Computed values

According to PET-OMAD-S (machine-learned potential), anatase hafnia (P = 9 GPa) has a volume per atom of 13.2 A^3/atom. As measured, HfO2 (P21/c) at ambient pressure has a volume of 11.53 Å³/atom (diffraction).
According to HSE03, orthorhombic LiNaO8Cl2 [Amm2, no. 38] (ε_biax = -1.2% in the (100) plane) has a calculated min. direct gap of 7.459 eV.
According to PET-OMAD-S+D3(BJ) (machine-learned potential), orthorhombic Mg3PAs [Cmme, no. 67] has a volume per atom of 21.5 A^3/atom.
According to DFT-PBE, monoclinic BaPSe3 [P21/c, no. 14] (+1.6% strain along the [001] axis, no transverse cell relaxation) has a mean nearest-neighbour distance of 2.444 angstrom, a shortest center-to-vertex distance in the P coordination polyhedron of 2.203 angstrom and a longest P bond length in the first coordination shell of 2.276 angstrom.
According to WC, PbSi2C3 [P3m1] (remark: doubtful: it includes the strain energy of another functional's geometry) has a ΔEf of 0.52 eV per atom.
According to PET-OMat-S (machine-learned potential), trigonal CrZrHfN3 [P3m1, no. 156] has a Hill shear modulus of 136.0 GPa, a Hill Young's modulus EH of 337.5 GPa, a C11 of 432.8 GPa, a C12 of 133.7 GPa, a C13 of 141.5 GPa and a C33 of 287.6 GPa.
At the SCAN level, Ba2HfPbO6 [P4/mmm] shows a calculated energy gap of 0.77 eV.
According to DFT-PBE, zincblende zinc telluride (+3.6% biaxial strain parallel to (001), zero out-of-plane strain) (remark: without LO-TO splitting) has an ω_max(Γ) of 149 cm-1. Measurements on unstrained ZnTe (zinc blende, F-43m) find a highest zone-centre phonon of 177 cm⁻¹ (single crystal, 300 K, off-resonance Raman).
At the DFT-r2SCAN level, hcp yttrium shows a volume per atom of 33.5 A^3/atom. Experimentally, it has a volume of 33.01 Å³/atom (diffraction).
At the DFT-PBEsol level, monoclinic GeSiN2O [Cm, no. 8] shows a shortest center-to-vertex distance in the Ge coordination polyhedron of 1.763 angstrom and a longest Ge bond length in the first coordination shell of 1.836 angstrom.
According to AM05, rhombohedral Cu2I3 [R-3c, no. 167] (P = 8 GPa) has a density of states within about 0.2 eV of the Fermi energy of 0.871 states/eV per atom.
At the HSE03 level, rhombohedral SbNbC2 [R3m, no. 160] shows a calculated energy gap of 0.54 eV.